Relaxed structures from a DFT study of Pb on Ga's site in Ga2O3 (C2/m); octahedral Ga site

They can include metastable forms, forms that only their symmetry keeps from distorting, and reference structures, such as a clean host or a free molecule. Many lattices were held, and may come from another functional.

A supercell with the defect (35 Ga, 54 O and 1 Pb atoms, charge +1), relaxed in r2SCAN:
90
Lattice="0 9.1397 0 7.5287 4.5699 -5.651 -10.8849 0 -5.6579" pbc="T T T"
O -3.675 6.111 -9.924
O -3.654 9.137 -9.914
O -3.675 12.164 -9.925
Ga -2.744 4.568 -9.624
Ga -2.651 7.618 -9.642
Ga -2.651 10.657 -9.642
O -5.923 4.569 -9.1
O -5.942 7.617 -9.103
O 0.226 9.139 -9.09
O -5.942 10.661 -9.103
O 0.17 6.246 -9.008
O 0.171 12.031 -9.008
O -2.152 4.567 -7.882
O -2.197 7.619 -7.861
O -2.198 10.656 -7.862
Ga -5.413 7.599 -7.357
Ga -5.413 10.678 -7.357
Ga -5.444 4.569 -7.331
Ga 0.699 9.139 -7.313
Ga 0.719 6.123 -7.236
Ga 0.718 12.155 -7.236
O 1.697 4.569 -7.117
O -4.436 3.058 -7.034
O -4.436 6.08 -7.034
O 1.714 7.635 -7.005
O -4.475 9.139 -6.987
O 1.714 10.643 -7.005
Ga -8.727 1.55 -6.747
Ga -2.523 3.048 -6.71
Ga -8.708 4.569 -6.71
Ga 3.613 4.568 -6.694
Ga -2.522 6.087 -6.71
Ga -8.726 7.588 -6.747
Ga 3.616 7.629 -6.681
Ga -2.535 9.138 -6.701
Ga 3.615 10.647 -6.681
O -6.79 1.611 -6.057
O -6.789 7.527 -6.057
O -0.642 3.049 -5.99
O -6.782 4.569 -6.017
O 5.491 4.568 -5.993
O -0.641 6.088 -5.99
O 5.488 7.621 -5.99
O -0.637 9.138 -6.012
O 5.488 10.655 -5.99
O -8.849 3.048 -5.309
O -2.705 4.569 -5.308
O -8.849 6.09 -5.309
O 3.419 6.083 -5.298
O -2.676 7.602 -5.315
O -8.955 9.139 -5.333
O 3.437 9.139 -5.286
O -2.676 10.675 -5.315
O 3.419 12.194 -5.298
Ga -6.94 3.108 -4.629
Ga -0.831 4.569 -4.588
Ga -6.94 6.03 -4.629
Ga 5.305 6.094 -4.606
Ga -0.801 7.62 -4.604
Pb -6.925 9.139 -4.556
Ga 5.327 9.139 -4.601
Ga -0.801 10.659 -4.604
Ga 5.305 12.183 -4.606
O -5.026 3.031 -4.268
O 1.088 4.568 -4.309
O -5.026 6.102 -4.268
O 1.1 7.617 -4.261
O 1.1 10.659 -4.261
O -4.853 9.137 -4.222
Ga -3.928 1.576 -3.952
Ga 2.086 3.052 -3.991
Ga -4.034 4.567 -3.985
Ga 2.087 6.085 -3.991
Ga -3.928 7.558 -3.953
Ga 2.105 9.138 -3.979
O -1.195 9.14 -3.452
O -1.196 3.041 -3.446
O -1.197 6.098 -3.446
O -3.529 1.536 -2.174
O 2.549 3.062 -2.216
O -3.554 4.568 -2.21
O 2.55 6.075 -2.216
O -3.529 7.599 -2.174
O 2.559 9.138 -2.19
Ga -0.731 3.051 -1.669
Ga -0.731 6.088 -1.669
Ga -0.726 9.139 -1.674
O 0.266 1.527 -1.39
O 0.274 4.57 -1.385
O 0.266 7.612 -1.39

A supercell with the defect (63 Ga, 96 O and 1 Pb atoms, charge +1), relaxed in r2SCAN:
160
Lattice="0 -12.1863 0 10.8849 0 5.6579 -2.7817 -6.0931 11.3065" pbc="T T T"
O -0.313 -10.641 1.376
O -0.289 -7.614 1.381
O -0.289 -4.572 1.381
O -0.313 -1.545 1.376
Ga 0.611 -12.186 1.687
Ga 0.708 -9.134 1.668
Ga 0.707 -6.093 1.669
Ga 0.708 -3.052 1.668
O 3.577 -7.59 2.215
O 3.577 -4.596 2.215
O 3.536 -10.503 2.298
O 3.536 -1.683 2.298
O 1.199 -12.186 3.43
O 1.175 -9.141 3.446
O 1.182 -6.092 3.445
O 1.175 -3.044 3.446
Ga 4.051 -7.605 3.992
Ga 4.051 -4.582 3.992
Ga 4.067 -10.628 4.076
Ga 4.067 -1.56 4.076
O 5.042 -12.187 4.199
O 5.063 -9.114 4.303
O 5.054 -6.093 4.285
O 5.063 -3.073 4.303
Ga 0.817 -13.709 4.603
Ga 6.964 -12.186 4.622
Ga 0.817 -10.663 4.603
Ga 6.969 -9.12 4.633
Ga 0.821 -7.616 4.6
Ga 6.965 -6.093 4.615
Ga 0.821 -4.569 4.6
Ga 6.968 -3.066 4.632
O 2.703 -13.708 5.322
O 8.845 -12.186 5.312
O 2.703 -10.665 5.322
O 8.846 -9.131 5.315
O 2.712 -7.619 5.295
O 8.849 -6.093 5.308
O 2.712 -4.567 5.295
O 8.845 -3.056 5.314
O 0.649 -12.186 6.005
O 6.773 -10.669 6.016
O 0.653 -9.142 6.006
O 6.791 -7.611 6.019
O 0.657 -6.093 6.006
O 6.791 -4.576 6.019
O 0.653 -3.044 6.005
O 6.773 -1.518 6.016
Ga 2.525 -12.187 6.725
Ga 8.662 -10.656 6.71
Ga 2.533 -9.14 6.706
Ga 8.685 -7.612 6.715
Ga 2.545 -6.093 6.682
Ga 8.685 -4.574 6.715
Ga 2.533 -3.047 6.706
Ga 8.662 -1.531 6.71
O -1.689 -13.708 7.023
O 4.449 -12.186 7.008
O -1.689 -10.665 7.023
O 4.446 -9.141 7.04
O -1.672 -7.613 7.042
O 4.447 -6.093 7.043
O -1.672 -4.574 7.042
O 4.446 -3.045 7.041
Ga -0.688 -15.225 7.305
Ga 5.444 -13.708 7.334
Ga -0.693 -12.187 7.313
Ga 5.444 -10.664 7.334
Ga -0.688 -9.148 7.305
Ga 5.45 -7.617 7.319
Ga -0.667 -6.094 7.323
Ga 5.45 -4.569 7.319
O 2.175 -13.713 7.873
O 8.329 -12.186 7.866
O 2.175 -10.66 7.873
O 8.309 -9.135 7.87
O 2.176 -7.612 7.853
O 8.325 -6.093 7.871
O 2.176 -4.575 7.853
O 8.309 -3.052 7.869
O -0.227 -15.217 9.086
O 5.928 -13.704 9.103
O -0.221 -12.186 9.092
O 5.928 -10.669 9.102
O -0.227 -9.156 9.086
O 5.906 -7.613 9.099
O -0.219 -6.093 9.115
O 5.906 -4.573 9.1
Ga 2.665 -13.706 9.641
Ga 8.785 -12.186 9.647
Ga 2.665 -10.667 9.641
Ga 8.805 -9.142 9.639
Ga 2.691 -7.632 9.605
Ga 8.808 -6.093 9.643
Ga 2.691 -4.554 9.605
Ga 8.805 -3.043 9.638
O 3.665 -15.223 9.936
O 9.798 -13.702 9.923
O 3.66 -12.186 9.925
O 9.798 -10.67 9.923
O 3.665 -9.149 9.936
O 9.797 -7.618 9.937
O 9.797 -4.567 9.937
O 3.631 -6.093 9.975
Ga -0.622 -16.724 10.216
Ga -0.591 -13.699 10.249
Ga -0.591 -10.673 10.249
Ga -0.622 -7.649 10.216
Ga 5.583 -15.227 10.256
Ga 5.569 -12.186 10.269
Ga 5.584 -9.145 10.256
Ga 5.574 -6.093 10.26
O 1.315 -16.667 10.905
O 7.471 -15.228 10.95
O 1.32 -13.695 10.948
O 1.321 -10.677 10.948
O 7.471 -9.144 10.95
O 1.316 -7.705 10.905
O 7.468 -6.093 10.949
O 7.456 -12.186 10.956
O 5.428 -7.63 11.649
O -0.85 -6.093 11.633
O 5.429 -4.556 11.649
O -0.741 -15.231 11.655
O 5.399 -13.709 11.664
O -0.743 -12.186 11.655
O 5.399 -10.663 11.663
O -0.741 -9.142 11.655
Ga 1.164 -15.148 12.337
Ga 1.153 -12.186 12.348
Ga 1.164 -9.225 12.337
Ga 7.314 -7.617 12.343
Ga 7.314 -4.57 12.343
Ga 7.287 -13.709 12.356
Ga 7.287 -10.665 12.356
Pb 1.18 -6.093 12.407
O 3.078 -15.239 12.699
O 3.066 -12.186 12.682
O 3.078 -9.133 12.7
O 3.254 -6.093 12.743
Ga 4.176 -16.696 13.011
Ga 4.071 -13.7 12.982
Ga 4.072 -10.671 12.981
Ga 4.176 -7.675 13.012
O 6.916 -15.238 13.508
O 6.925 -12.187 13.515
O 6.916 -9.135 13.508
O 6.916 -6.094 13.503
O 4.564 -16.739 14.793
O 4.544 -13.706 14.757
O 4.544 -10.667 14.757
O 4.564 -7.633 14.793
Ga 7.376 -15.225 15.288
Ga 7.39 -12.186 15.294
Ga 7.376 -9.149 15.288
Ga 7.375 -6.094 15.284
O 8.37 -16.752 15.57
O 8.387 -13.711 15.579
O 8.387 -10.662 15.579
O 8.37 -7.621 15.57

A supercell with the defect (35 Ga, 54 O and 1 Pb atoms, charge +1), relaxed in HSE06:
90
Lattice="0 9.1259 0 7.529 4.563 -5.6313 -10.8985 0 -5.6559" pbc="T T T"
O -3.68 6.102 -9.914
O -3.66 9.125 -9.905
O -3.68 12.149 -9.914
Ga -2.758 4.563 -9.611
Ga -2.667 7.608 -9.629
Ga -2.668 10.643 -9.629
O -5.911 4.563 -9.082
O -5.929 7.607 -9.087
O 0.241 9.126 -9.065
O -5.929 10.646 -9.087
O 0.195 6.222 -8.994
O 0.196 12.03 -8.993
O -2.181 4.563 -7.871
O -2.222 7.608 -7.852
O -2.223 10.643 -7.853
Ga -5.443 4.563 -7.316
Ga -5.412 7.59 -7.344
Ga 0.706 9.126 -7.291
Ga -5.412 10.663 -7.344
Ga 0.722 6.112 -7.22
Ga 0.722 12.14 -7.219
O 1.692 4.564 -7.084
O -4.446 3.053 -7.02
O -4.446 6.074 -7.02
O 1.709 7.622 -6.986
O -4.481 9.127 -6.976
O 1.709 10.631 -6.985
Ga -8.739 1.549 -6.748
Ga -2.529 3.045 -6.7
Ga -8.717 4.563 -6.707
Ga 3.612 4.562 -6.68
Ga -2.529 6.081 -6.7
Ga -8.739 7.576 -6.747
Ga 3.614 7.618 -6.67
Ga -2.537 9.126 -6.694
Ga 3.614 10.633 -6.669
O -6.797 1.598 -6.057
O -6.797 7.528 -6.056
O -0.646 3.045 -5.99
O -6.791 4.563 -6.016
O 5.491 4.563 -5.987
O -0.646 6.081 -5.989
O 5.487 7.611 -5.985
O -0.642 9.126 -6.01
O 5.487 10.641 -5.985
O -8.853 3.042 -5.297
O -2.707 4.563 -5.291
O -8.854 6.083 -5.297
O 3.425 6.075 -5.275
O -2.679 7.593 -5.296
O -8.954 9.126 -5.319
O 3.439 9.126 -5.265
O -2.679 10.658 -5.295
O 3.424 12.177 -5.275
Ga -6.946 3.104 -4.621
Ga -0.831 4.563 -4.578
Ga -6.946 6.022 -4.62
Ga 5.31 6.086 -4.589
Ga -0.802 7.608 -4.592
Pb -6.936 9.126 -4.569
Ga 5.331 9.126 -4.587
Ga -0.802 10.644 -4.592
Ga 5.31 12.166 -4.59
O -5.028 3.03 -4.27
O 1.09 4.563 -4.3
O -5.028 6.094 -4.27
O 1.103 7.606 -4.257
O 1.103 10.645 -4.257
O -4.876 9.125 -4.223
Ga -3.948 1.57 -3.956
Ga 2.081 3.048 -3.987
Ga -4.045 4.562 -3.987
Ga 2.081 6.077 -3.987
Ga -3.948 7.553 -3.956
Ga 2.097 9.126 -3.977
O -1.174 3.039 -3.436
O -1.175 6.088 -3.437
O -1.173 9.126 -3.442
O -3.554 1.534 -2.182
O 2.535 3.058 -2.214
O -3.576 4.562 -2.215
O 2.536 6.068 -2.213
O -3.554 7.59 -2.182
O 2.541 9.126 -2.19
Ga -0.72 3.048 -1.664
Ga -0.72 6.079 -1.664
Ga -0.716 9.126 -1.668
O 0.267 1.526 -1.383
O 0.277 4.564 -1.377
O 0.267 7.601 -1.383

A supercell with the defect (35 Ga, 54 O and 1 Pb atoms, charge +1), relaxed in PBEsol:
90
Lattice="0 9.148 0 7.5225 4.574 -5.6366 -10.8866 0 -5.6577" pbc="T T T"
O -3.677 6.118 -9.912
O -3.657 9.147 -9.903
O -3.677 12.176 -9.913
Ga -2.751 4.573 -9.612
Ga -2.657 7.626 -9.631
Ga -2.657 10.668 -9.631
O -5.931 4.575 -9.091
O -5.952 7.626 -9.094
O 0.214 9.149 -9.076
O -5.952 10.672 -9.095
O 0.15 6.254 -8.994
O 0.153 12.043 -8.993
O -2.147 4.573 -7.874
O -2.193 7.627 -7.854
O -2.194 10.666 -7.854
Ga -5.409 7.609 -7.353
Ga -5.409 10.689 -7.353
Ga -5.44 4.575 -7.325
Ga 0.702 9.149 -7.303
Ga 0.72 6.129 -7.227
Ga 0.72 12.169 -7.227
O 1.697 4.575 -7.115
O -4.438 3.062 -7.027
O -4.438 6.088 -7.028
O 1.712 7.642 -6.996
O -4.476 9.149 -6.982
O 1.712 10.655 -6.996
Ga -8.726 1.552 -6.75
Ga -2.523 3.052 -6.707
Ga -8.707 4.574 -6.711
Ga 3.612 4.573 -6.687
Ga -2.523 6.094 -6.707
Ga -8.726 7.595 -6.749
Ga 3.615 7.636 -6.674
Ga -2.534 9.147 -6.698
Ga 3.615 10.658 -6.674
O -6.789 1.614 -6.056
O -6.788 7.533 -6.055
O -0.641 3.053 -5.982
O -6.781 4.574 -6.013
O 5.49 4.573 -5.981
O -0.641 6.094 -5.982
O 5.487 7.629 -5.977
O -0.636 9.148 -6.005
O 5.487 10.665 -5.977
O -8.848 3.052 -5.311
O -2.706 4.574 -5.305
O -8.848 6.097 -5.311
O 3.417 6.09 -5.29
O -2.676 7.611 -5.312
O -8.957 9.149 -5.337
O 3.435 9.148 -5.278
O -2.676 10.686 -5.311
O 3.417 12.207 -5.291
Ga -6.939 3.111 -4.624
Ga -0.833 4.575 -4.579
Ga -6.939 6.038 -4.624
Ga 5.303 6.101 -4.592
Ga -0.8 7.628 -4.596
Pb -6.926 9.149 -4.555
Ga 5.325 9.148 -4.588
Ga -0.8 10.67 -4.595
Ga 5.303 12.196 -4.593
O -5.024 3.035 -4.263
O 1.089 4.573 -4.306
O -5.024 6.109 -4.263
O 1.101 7.625 -4.254
O 1.101 10.669 -4.254
O -4.848 9.146 -4.223
Ga -3.929 1.578 -3.951
Ga 2.083 3.056 -3.985
Ga -4.036 4.572 -3.983
Ga 2.083 6.091 -3.985
Ga -3.929 7.566 -3.951
Ga 2.102 9.147 -3.973
O -1.203 3.046 -3.443
O -1.204 6.105 -3.443
O -1.201 9.15 -3.449
O -3.517 1.538 -2.176
O 2.558 3.065 -2.213
O -3.542 4.572 -2.211
O 2.559 6.081 -2.213
O -3.516 7.607 -2.176
O 2.568 9.147 -2.188
Ga -0.725 3.055 -1.67
Ga -0.725 6.095 -1.67
Ga -0.721 9.149 -1.674
O 0.267 1.53 -1.391
O 0.276 4.575 -1.387
O 0.267 7.62 -1.391
